Formula & Symmetry & System & Theory & Remark & Result & lab value \\
\hline
LaLuAl2O6 & Imm2, #44 & - & GGA-PBE & - & volume 10.6 Å³ per atom & - \\
TaHfW2N4 & Pmm2, #25 & 67% unlike-species pairs, Pmm2 ordering & r²SCAN & - & lattice constant a 2.939 Å; lattice constant b 5.752 Å; lattice constant c 5.060 Å; density 15.21 g/cm³; mean distance to the nearest neighbour 2.201 Å & - \\
Ti2MnFe & P4/mmm, #123 & - & PBE+D2 & - & net magnetic moment 0.14 μB per atom & - \\
In2GaAs3 & Imm2, #44 & strained +6.75% in shear between [001] and [100] & r²SCAN & - & lowest optical phonon at the zone centre (negative if imaginary) 55.06 cm⁻¹ & - \\
Ge-IV & - & - & LDA & - & volume 20.1 Å³ per atom & Ge (Fd-3m): volume = 22.64 Å³/atom (298 K, diffraction) \\
NaAg3I4 & P-43m & - & GFN1-xTB (tight binding) & - & elastic constant C44 9.03 GPa & - \\
C15 RbBi2 & - & - & LDA & doubtful: the k-mesh, or the interpolation on it, may be too coarse & density of states within about 0.2 eV of the Fermi level 0.668 states/eV per atom & - \\
Zn2InGaO5 & P6_3/mmc, #194 & +3% isotropic strain within the (0001) plane & HSE06@PBE & - & computed smallest direct gap 3.063 eV & unstrained Zn2InGaO5 (P63/mmc): band gap = 3.16 eV (powder, diffuse reflectance) \\
Al2B2N3P & Pmm2 & - & LDA & - & volume 11.9 Å³ per atom & - \\
NbWCO & P3m1, #156 & - & GGA-PBE & - & volume 12.9 Å³ per atom & - \\
TiSSe & P2/m, #10 & - & PBE+D3(BJ) & - & volume 19.3 Å³ per atom & - \\
ordered Nb0.75Ta0.25O2 & C222, #21 & +2% isotropic strain within the (100) plane & r²SCAN & - & longest distance from Nb to its first shell of neighbours 2.258 Å; strain normal to the (100) plane -1.418 % & - \\